Computed values

formula & symmetry & system & expt. & functional & cell volume per atom [Å³ per atom] \\
\hline
CuF$_{4}$Pb & P4/mbm & - & - & r2SCAN+rVV10 & 14.4 \\
NiSiTc & Pnma & - & - & r²SCAN & 12.1 \\
BiBrH$_{2}$K$_{6}$ & Pmn2$_{1}$ & - & - & r2SCAN+rVV10 & 30.9 \\
CsSe$_{4}$SnV & P2$_{1}$ & - & - & PBE & 34.9 \\
S$_{5}$Si$_{2}$Sr & I$\bar{4}$2d & - & - & r²SCAN & 23.8 \\
B$_{5}$PS$_{2}$Se$_{2}$ & P3m1 & - & - & r²SCAN & 14.8 \\
TlAlSBr2 & Immm & - & - & r2SCAN+rVV10 & 29.7 \\
FeO & I4$_{1}$/acd & - & FeO (R-3m): volume 10.04 Å³/atom (12 K, diffraction) & r2SCAN+U & 10.3 \\
LaZn$_{2}$ & P6/mmm & - & LaZn2 (Imma): volume 23.00 Å³/atom (diffraction) & r²SCAN & 22.9 \\
B$_{2}$KO$_{6}$P & Cc & - & - & r²SCAN & 10.6 \\
Ca3MgSi2O8 & C2/c & - & volume 11.76 Å³/atom (293 K, diffraction) & r²SCAN & 11.7 \\
EuGa$_{2}$Pd & Cmcm & - & - & r²SCAN & 20.3 \\
hexagonal Cu$_{5}$Gd & - & - & volume 14.96 Å³/atom (diffraction) & PBE & 15.2 \\
BFeW & P$\bar{6}$2m & no spin & - & PBE & 10.4 \\
Ge$_{4}$SnTe$_{5}$ & Cm & - & - & r2SCAN+rVV10 & 28.4 \\
CsNiBr3 & Pm-3m & - & CsNiBr3 (P63/mmc): volume 29.66 Å³/atom (100 K, diffraction) & r2SCAN+rVV10 & 27.5 \\
Cu$_{2}$O$_{4}$TlV & P$\bar{4}$2$_{1}$c & - & - & r²SCAN & 16.0 \\
Cr$_{3}$MgS$_{8}$V & R3m & - & - & r²SCAN & 18.8 \\
EuGa$_{2}$ & I4$_{1}$/amd & - & EuGa2 (Imma): volume 22.42 Å³/atom (diffraction) & PBE & 23.7 \\
HfSe$_{3}$Tl$_{2}$ & P2$_{1}$/m & - & volume 27.78 Å³/atom (296 K, diffraction) & PBE & 29.6 \\
MoRu$_{2}$Zr & Fm$\bar{3}$m & - & - & r²SCAN & 16.0 \\
CuO$_{3}$Sr$_{2}$ & Immm & - & volume 14.54 Å³/atom (diffraction) & r²SCAN & 14.5 \\
BeF2 & I4132 & - & BeF2 (P6222): volume 12.43 Å³/atom (diffraction) & PBE & 24.1 \\
InIr$_{2}$Lu & Fm$\bar{3}$m & - & - & r²SCAN & 17.5 \\
BaCdPb & Pnma & - & - & PBE & 34.2 \\
Tl8Co3Cl14 & C2/m & - & - & r2SCAN+U+rVV10 & 26.7 \\
SrCO3 & P21/m & - & SrCO3 (Pnma): volume 12.84 Å³/atom (diffraction) & PBE & 13.9 \\
B$_{6}$CaNi$_{12}$ & R$\bar{3}$m & - & volume 10.22 Å³/atom (diffraction) & PBE & 10.2 \\
O$_{26}$Sr$_{12}$ & P$\bar{1}$ & - & - & r²SCAN & 14.8 \\
KTlPb2S3 & Cc & - & - & r2SCAN+rVV10 & 29.8 \\
Fe2RhGe & F-43m & - & - & r²SCAN & 12.7 \\
Fe2P2O7 & P-1 & - & volume 11.12 Å³/atom (diffraction) & r2SCAN+U & 11.2 \\